Computed values

We ran r2SCAN on rock-salt LaS and found that its cell volume per atom is 26 Å^3/atom. As measured, it has a volume of 25.08 Å³/atom (diffraction).